DFT results

Compound; Space group; Case; Functional; Remark; Result; experiment
Na3FeO3; P21/c; -; HSE06 hybrid DFT; -; calculated minimum direct band gap 3.85 eV; -
Mo2Si; I4/mcm; -; r2SCAN meta-GGA; -; "line resistivity at 8 nm linewidth and 300 K (square cross-section, r2SCAN with any spin-orbit coupling correction) 26.9 micro-ohm cm; electron transport relaxation time τ_tr at 300 K (Drude model, r2SCAN, incl. any SOC correction) 6.0 fs; electrical resistivity due to phonon scattering at 77 K in the Ziman approximation, using r2SCAN with any correction for spin-orbit interaction 4.53 micro-ohm cm; plasma frequency ω_p (r²SCAN, with any spin-orbit correction) 4.85 eV; r2SCAN phonon-limited temperature coefficient of resistivity α at 300 K with any correction for spin-orbit coupling 0.375 % per K; resistivity along the most resistive direction divided by that along the least resistive (r²SCAN, any spin-orbit correction included) 2.36"; -
MgHgZn2S4; I-42m; temperature: 300; HSE06 hybrid DFT; -; HSE06 κ_ph(300 K) along the crystallographic c axis from the Peierls–Boltzmann equation 4.37 W m⁻¹ K⁻¹; -
Tm2Co3Ga9; Cmcm; -; r2SCAN meta-GGA; -; heat of formation -0.45 eV per atom; -
Cd4SiSe6; Cc; -; r2SCAN+rVV10; -; V/N 26.0 Å^3/atom; volume 25.83 Å³/atom (diffraction)
CoNbO4; I41md; temperature: 300; Boltzmann equation in r2SCAN+rVV10; -; "r²SCAN+rVV10 κ_l,avg at T = 300 K 11.7 W m⁻¹ K⁻¹; lowest principal lattice thermal conductivity at 300 K from the phonon Boltzmann equation with r2SCAN force constants 11.14 W m⁻¹ K⁻¹; ratio of κ_L in the most conductive direction to that in the least conductive at 300 K (Boltzmann transport, r²SCAN) 1.07; average relative linewidth ⟨Γ/ω⟩ at 300 K from the r2SCAN phonon Boltzmann equation 1.54 %; fraction of the phonon thermal conductivity carried by interband tunneling at 300 K (r2SCAN BTE) 4.29 %"; -
hexagonal FeInO3; P63/mmc; -; r2SCAN+U with the gap of HSE06, with independent particles; -; "film extinction coefficient at 248 nm 0.79; film RI at 248 nm 2.40"; -
HfTi2N; C2/m; -; r2SCAN meta-GGA; -; heat of formation -1.04 eV per atom; -
BaSr3Bi2O; I4mm; -; perturbation theory (r2SCAN); -; electronic dielectric constant supplied to AMSET 8.2; -
LiLa3Se4; Pm-3m; -; DFT (PBEsol); -; "volumetric mass density 5.78 g/cc; decomposition energy ΔE_d (compound minus competing phases) 18 meV/atom; density of states at the Fermi level 0.29 per eV per atom"; -
La3Zn4Ge4; Immm; -; r2SCAN meta-GGA; -; K_0 80 GPa; -
gadolinium titanium tantalate; P312; -; r2SCAN+U, with HSE06's ε∞; -; "max. Gamma-point phonon frequency (incl. LO/TO splitting) 760 cm-1; maximum principal refractive index n_max 2.15"; -
wurtzite-derived Zn3MoN4; -; -; r2SCAN meta-GGA; -; "lattice contribution to the thermal conductivity along a at 300 K (Boltzmann transport, r2SCAN functional) 30.34 W m⁻¹ K⁻¹; κ_lat,b (300 K, BTE, r2SCAN) 28.97 W m⁻¹ K⁻¹; phonon thermal conductivity along the c axis at 300 K from r2SCAN Boltzmann transport calculations 35.15 W m⁻¹ K⁻¹; κ-weighted median phonon MFP (r2SCAN, BTE, 300 K) 220.6 nm; average lattice thermal conductivity κ_L at 300 K without isotope scattering (Boltzmann transport equation, r2SCAN) 33.86 W m⁻¹ K⁻¹; 4-phonon to total scattering rate ratio for heat-carrying modes (phonon BTE, r2SCAN, 300 K) 6.6 %"; -
NaGdTi2O6; Pmn21; -; r2SCAN+U; -; "MFP above which phonons contribute half of κ_L at 300 K from the Boltzmann transport equation with r²SCAN+U 22.2 nm; Γ_4ph/Γ_total of heat-carrying phonons at 300 K (r2SCAN+U, BTE) 6.8 %"; -
Zr3PdC; Cmcm; -; HSE06 hybrid DFT; -; heat of formation -0.77 eV per atom; -
tin sesquioxide; P21/c; -; HSEsol; -; calculated VBM–CBM gap 2.52 eV; -
YRh3In2; P-3m1; -; r2SCAN meta-GGA; -; K_0 150 GPa; -
Ba2Au3Si; Fmmm; -; Ziman's formula (on r2SCAN's electron-phonon coupling, with PBEsol's spin-orbit correction); -; r2SCAN phonon-limited temperature coefficient of resistivity α at 300 K with any correction for spin-orbit coupling 0.350 % per K; -
PdAuO2; C2/m; wavelength: 633, thickness: 10; r2SCAN meta-GGA; -; "integrated solar absorptance A_sol of an optically flat surface 61 %; luminous transmittance in daylight (10 nm film) 47 %; spectral bandwidth of optical hyperbolicity 0.00 eV; polarization-dependent reflectance difference (633 nm) 7 points; spectrally averaged (400–700 nm) volume-normalised absorption of a small nanosphere in water 13.4 μm² per μm³; spectrally averaged (700–1350 nm) volume-normalised absorption of a small nanosphere in water 8.1 μm² per μm³"; -
Ag6MnCl12; R-3; -; r2SCAN+rVV10; the magnetic order is undecided; "maximum magnetic moment on an individual atom 3.10 μB; magnetization 0.04 T; abs(P(E_F)) 32 %; E(lowest non-FM order) − E(FM) 6 meV per magnetic atom"; -
melilite-type Ba2CoGe2O7; -; -; r2SCAN+U; -; "maximum IR mode intensity 1559 km/mol per formula unit; summed intensity of all IR-active modes per unit volume 32.43 km/mol per Å³; ratio of strongest-line to total infrared intensity (I_max/I_tot) 24 %; ω_max(Γ) without LO-TO splitting 838 cm-1"; -
RbTlCl4; I41/a; -; r2SCAN+rVV10; -; V/N 31.8 Å^3/atom; -
TiSn2; Fddd; -; PBEsol with the coupling to phonons; -; linear specific heat coefficient 9.29 mJ/(mol K²); -
K2HgSnTe4; I-42m; -; HSE06 hybrid DFT; -; V/N 35.5 Å^3/atom; -